orthorhombic TiMoH [Amm2, No. 38], (001) in-plane biaxial strain of -2.4% by DFT (PBEsol) → lattice constant a 4.033 Å, lattice constant b 3.301 Å, lattice constant c 4.969 Å, density 7.270 g/cm³, mean distance to the nearest neighbour 1.894 Å, shortest distance from H to its first shell of neighbours 1.781 Å
hexagonal ordered GaTe0.5Se0.5 [P-6m2, No. 187], (0001) in-plane biaxial strain of +1.2% by PBE+D3(BJ) → lattice constant a 3.985 Å, lattice constant c 16.04 Å, density 5.210 g/cm³, mean distance to the nearest neighbour 2.520 Å, shortest distance from Te to its first shell of neighbours 2.650 Å, longest distance from Te to its first shell of neighbours 2.650 Å
tetragonal WMoO5 [I4mm, No. 107], at 5 gigapascals by DFT (PBEsol) → lattice constant a 5.202 Å, lattice constant c 8.743 Å, density 5.051 g/cm³, mean distance to the nearest neighbour 1.846 Å, mean distance from the W site to its 5 nearest neighbours 1.858 Å
hexagonal Tl [P6_3/mmc, No. 194] by DFT (PBE) → lattice constant a 3.617 Å, longest distance from Tl to its first shell of neighbours 3.617 Å; vs experiment: a = 3.457, c = 5.525 Å (α)
SnGe5Si2 [R3m], +0.75% biaxial strain in the (0001) plane by DFT (PBE) → lattice constant a 4.124 Å, lattice constant c 40.15 Å, density 4.534 g/cm³, mean distance to the nearest neighbour 2.490 Å, shortest distance from Sn to its first shell of neighbours 2.595 Å, longest distance from Sn to its first shell of neighbours 2.622 Å
Cu6SeS5 [Cm] by DFT (r2SCAN) → lattice constant a 6.630 Å, lattice constant b 3.772 Å, lattice constant c 16.47 Å, density 5.003 g/cm³, mean distance to the nearest neighbour 2.215 Å, β of the conventional cell 90.02 °
RhPt [P4/mmm], +1.6% biaxial strain in the (110) plane by DFT (PBEsol) → lattice constant a 2.721 Å, lattice constant c 3.904 Å, density 17.13 g/cm³, mean distance to the nearest neighbour 2.718 Å, shortest distance from Rh to its first shell of neighbours 2.718 Å, longest distance from Rh to its first shell of neighbours 2.763 Å
trigonal ordered W0.5Mo0.5N [P3m1, No. 156] by DFT (PBE) → lattice constant a 2.938 Å, lattice constant c 6.359 Å, density 10.75 g/cm³, mean distance to the nearest neighbour 1.995 Å, shortest distance from Mo to its first shell of neighbours 2.004 Å, longest distance from Mo to its first shell of neighbours 2.059 Å
orthorhombic GeSi2O6 [C222, No. 21] by DFT (PBE) → lattice constant a 5.197 Å, lattice constant b 9.141 Å, lattice constant c 5.725 Å, density 2.745 g/cm³, mean distance to the nearest neighbour 1.647 Å
cubic Ta [Im-3m, No. 229] by DFT (PBEsol) → lattice constant a 3.283 Å, density 16.98 g/cm³, mean distance to the nearest neighbour 2.843 Å, shortest distance from Ta to another atom 2.843 Å; vs experiment: a = 3.3 Å (cubic), density 16.6 g/cm³ (cubic)
tetragonal PbSn4S5 [I4/mmm, No. 139], -1% [110] uniaxial strain by DFT (PBEsol) → lattice constant a 4.063 Å, lattice constant c 28.90 Å, density 5.865 g/cm³, mean distance to the nearest neighbour 2.837 Å, shortest distance from S to its first shell of neighbours 2.824 Å, longest distance from S to its first shell of neighbours 2.962 Å; vs experiment: unstrained PbSn4S5 (montesite): density 5.66 g/cm³ (natural, massive; species status uncertain)
Co2Si-type Ni2Ge, (100) in-plane biaxial strain of -3% by DFT (PBE) → lattice constant a 5.442 Å, lattice constant b 3.717 Å, lattice constant c 7.060 Å, density 8.840 g/cm³, mean distance to the nearest neighbour 2.348 Å, shortest distance from Ge to its first shell of neighbours 2.308 Å
tetragonal CaMn2Pb2 [I4/mmm, No. 139], FM by DFT (PBE) → lattice constant a 4.516 Å, lattice constant c 12.49 Å, density 7.358 g/cm³, mean distance to the nearest neighbour 2.915 Å
tetragonal Ti2CuZnSi4 [P-4m2, No. 115] by DFT (PBEsol) → lattice constant a 3.565 Å, lattice constant c 8.545 Å, density 5.152 g/cm³, mean distance to the nearest neighbour 2.519 Å, shortest distance from Cu to its first shell of neighbours 2.483 Å, longest distance from Cu to its first shell of neighbours 2.521 Å
B8 MgTe by DFT (PBEsol) → lattice constant a 4.180 Å, lattice constant c 6.812 Å, density 4.894 g/cm³, mean distance to the nearest neighbour 2.954 Å, shortest distance from Te to its first shell of neighbours 2.954 Å, longest distance from Te to its first shell of neighbours 2.954 Å; vs experiment: MgTe (wurtzite, P63mc): density 3.85 g/cm³
trigonal In2GaAsSb2 [P3m1, No. 156], at 4.5 gigapascals by DFT (PBE) → lattice constant a 4.363 Å, lattice constant c 10.71 Å, density 5.813 g/cm³, mean distance to the nearest neighbour 2.620 Å, shortest distance from Ga to its first shell of neighbours 2.612 Å, longest distance from Ga to its first shell of neighbours 2.650 Å
hexagonal Ti3CrMo2N6 [P-6, No. 174], (0001) in-plane biaxial strain of +0.75% by DFT (PBEsol) → lattice constant a 5.037 Å, lattice constant c 5.512 Å, density 6.464 g/cm³, mean distance to the nearest neighbour 1.996 Å, shortest distance from Cr to its first shell of neighbours 2.045 Å, longest distance from Cr to its first shell of neighbours 2.045 Å
cubic NiSi [F-43m, No. 216], at 12 gigapascals by DFT (PBEsol) → lattice constant a 4.933 Å, density 4.800 g/cm³, mean distance to the nearest neighbour 2.136 Å; vs experiment: NiSi (Pnma) at ambient pressure: density 5.92 g/cm³
MgCdSnGeO6 [R3] by DFT (r2SCAN) → lattice constant a 5.247 Å, lattice constant c 13.79 Å, density 6.424 g/cm³, mean distance to the nearest neighbour 1.969 Å, shortest distance from O to its first shell of neighbours 1.891 Å, longest distance from O to its first shell of neighbours 2.056 Å
TiMoN2 [C2/m], +1.6% biaxial strain in the (100) plane by DFT (PBEsol) → lattice constant a 9.701 Å, lattice constant b 5.748 Å, lattice constant c 5.626 Å, density 7.277 g/cm³, mean distance to the nearest neighbour 2.145 Å, shortest distance from N to its first shell of neighbours 2.128 Å
monoclinic Au3CuSn4 [P2/m, No. 10], -3% [001] uniaxial strain by DFT (r2SCAN) → lattice constant a 5.491 Å, lattice constant b 4.404 Å, lattice constant c 7.196 Å, density 10.78 g/cm³, mean distance to the nearest neighbour 2.747 Å, shortest distance from Sn to its first shell of neighbours 2.741 Å
trigonal CaMn2Sb2 [P-3m1, No. 164], at 6 gigapascals by DFT (PBE) → lattice constant a 4.282 Å, lattice constant c 7.216 Å, density 5.702 g/cm³, mean distance to the nearest neighbour 2.679 Å; vs experiment: CaMn2Sb2 (P-3m1) at ambient pressure: a = 4.52, c = 7.456 Å (single crystal, 120 K, single-crystal XRD)
trigonal CaSnPbCl6 [P312, No. 149] by DFT (PBEsol) → lattice constant a 7.072 Å, lattice constant c 6.049 Å, density 3.667 g/cm³, mean distance to the nearest neighbour 2.765 Å, shortest distance from Ca to its first shell of neighbours 2.742 Å, longest distance from Ca to its first shell of neighbours 2.742 Å
orthorhombic BaPbO3, +1% [100] uniaxial strain by DFT (r2SCAN) → lattice constant a 6.113 Å, lattice constant b 8.530 Å, lattice constant c 6.110 Å, density 8.183 g/cm³, mean distance to the nearest neighbour 2.278 Å, shortest distance from Pb to its first shell of neighbours 2.171 Å; vs experiment: BaPbO3 (orthorhombic distorted perovskite, Imma): a = 6.02, b = 6.063, c = 8.501 Å (ceramic, 300 K, Ibmm setting, X-ray powder diffraction, on the paper's own axes); unstrained BaPbO3 (perovskite, Pm-3m): density 8.3 g/cm³